Calculations on Ga₄YBN₆ in P3m1, no. 156 with GGA-PBEsol yield a lattice constant a of 3.180 Å, a unit-cell edge length c of 15.66 Å, a density ρ of 5.604 g cm⁻³ and an average nearest-neighbor distance of 1.877 Å.
Calculations on 24R-silicon carbide in R3m, no. 160 with GGA-PBE yield a lattice constant a of 3.094 Å, a unit-cell edge length c of 60.71 Å, a density ρ of 3.175 g cm⁻³, an average nearest-neighbor distance of 1.895 Å, a minimum first-shell distance around C of 1.894 Å and a longest C bond length in the first coordination shell of 1.902 Å. When it is measured, a = 3.08, c = 68 Å (27R). When SiC (alpha, P63mc) is measured, the density is 3.15 g/cm³ (single crystal, whisker, from specific gravity).
With GGA-PBE, we obtain for Zn₆CN₂Te in Pmn2₁, no. 31 (+2.4% (100) biaxial strain) a harmonic average of the effective mass of holes over crystal directions of 1.423 m0, a strain energy of 4.045 meV/atom and a mean biaxial stress (tension positive) of 1.380 GPa.
Calculations on ZnHg₄CdS₆ in Cm, no. 8 with PET-OMat-S (machine-learned potential) yield a mean atomic volume of 25.6 Å³ per atom.
With MACE-MPA-0+D3(BJ) (machine-learned potential), we obtain for HfAl₂BaO₆ in P4/mmm, no. 123 an E_form of -3.08 eV/atom.
With PET-OMAD-S (machine-learned potential), we obtain for Ag₂IBr in Imm2, no. 44 a mean atomic volume of 24.9 Å³ per atom.
With GGA-PBEsol, we obtain for MoWN₂ in P6₃/mmc, no. 194 (-1.6% (0001) biaxial strain) a mean atomic volume of 9.7 Å³ per atom.
With mBJ, we obtain for In2Ga3Al3N8 in Pm (-2% biaxial strain in the (001) plane) an electron band mass of 0.30 m0.
With GGA-PBEsol, we obtain for PdAu in R-3m (+0.8% biaxial strain in the (0001) plane) a mean atomic volume of 15.9 Å³ per atom.
With GW (G0W0@PBEsol), we obtain for SnHfO₄ in Cmmm, no. 65 a theoretical E_g of 3.73 eV.
With GGA-PBE, we obtain for AgTlTe in Pnma a lattice constant a of 8.765 Å, a b of 4.935 Å, a unit-cell edge length c of 8.057 Å, a density ρ of 8.382 g cm⁻³, an average nearest-neighbor distance of 3.018 Å and a minimum first-shell distance around Ag of 2.840 Å. When it is measured, a = 8.754, b = 4.854, c = 7.75 Å (diffraction, on the paper's own axes).
With GGA-PBEsol, we obtain for VTaF in Cm, no. 8 a DOS within ~0.2 eV of E_F of 0.512 states/eV per atom and an average Fermi velocity of 3.750 10⁵ m/s.
With PET-MAD-S 1.6 (machine-learned potential), we obtain for Ni₃Nb in Pmmn, no. 59 (+0.75% (001) biaxial strain) a mean atomic volume of 12.2 Å³ per atom. Measurements on unstrained Ni3Nb (Pmmn) find a volume of 12.44 Å³/atom (diffraction).
Calculations on ZnCdTe₂ in Cm, no. 8 (-1.5% (001) biaxial strain) with GLLB-SC yield a theoretical E_g of 1.52 eV.
With PBE+U, we obtain for Mn₂Y₂BaO₇ in I4/mmm, no. 139 a magnetization M of 0.67 μB per atom.
With LDA, we obtain for GaInNAs in R3m, no. 160 (-3% (0001) biaxial strain, out-of-plane dimension fixed) a theoretical E_g of 0.00 eV.
Calculations on rutile niobium dioxide (6 GPa) with GGA-PBEsol yield a lattice constant a of 4.885 Å, a unit-cell edge length c of 2.862 Å, a density ρ of 6.072 g cm⁻³ and an average nearest-neighbor distance of 1.993 Å. When NbO2 (rutile type, P42/mnm) at ambient pressure is measured, a = 4.84, c = 2.99 Å (powder) and the density is 5.9 g/cm³.
Calculations on ZnHgSiSe₂S₂ in P-4, no. 81 (-3% (110) biaxial strain) with PBE0 yield a theoretical E_g of 2.70 eV.
Calculations on Zn₃MgO₄ in Amm2, no. 38 (+2.25% [001] uniaxial strain) with rigid-ion Morse (force field) yield a mean atomic volume of 12.4 Å³ per atom.
With Stillinger-Weber (force field), we obtain for Cd₂HgS₂Se in P3m1, no. 156 a mean atomic volume of 25.8 Å³ per atom.
Calculations on H₄CoO₂Cl₂ in C2/m, no. 12 with r²SCAN yield a magnetization M of 0.33 μB per atom. In experiments on it, the saturation moment per atom is 0.3333 μB (in a saturating field, 4 K, magnetization).
Calculations on IrRu₂Ti in P4/mmm, no. 123 with GGA-PBEsol yield an E_form of -0.12 eV/atom.
With r2SCAN0, we obtain for HgMgSe2 in P3m1 a theoretical E_g of 1.95 eV.
With r²SCAN, we obtain for ZnCu₂Ni in P4/mmm, no. 123 a DOS within ~0.2 eV of E_F of 0.269 states/eV per atom.